Calculated properties

Cr12O17S in P2/c; r²SCAN+U; formation energy per atom: -2.24 eV/atom
Nb2ScN2H in P-3m1; DFT-r2SCAN; formation energy per atom: -1.35 eV/atom
Os4Re4Ge3Si10 in C2/c; DFT-r2SCAN; formation energy per atom: -0.29 eV/atom
VNa3F6 in Ia-3; DFT-HSE06; formation energy per atom: -3.10 eV/atom
TlLi3F6 in P31c; r²SCAN+rVV10; formation energy per atom: -2.71 eV/atom
CaHf2N3 in P-3m1; DFT-r2SCAN; formation energy per atom: -1.88 eV/atom
AlLiO2 in Ia-3d; DFT-r2SCAN; formation energy per atom: -2.92 eV/atom [expt.: AlLiO2 (P41212): formation enthalpy = -1190 kJ/mol (298 K, Kubaschewski's thermochemical tables)]
ScLi2HO2 in P-3m1; DFT-r2SCAN; formation energy per atom: -2.27 eV/atom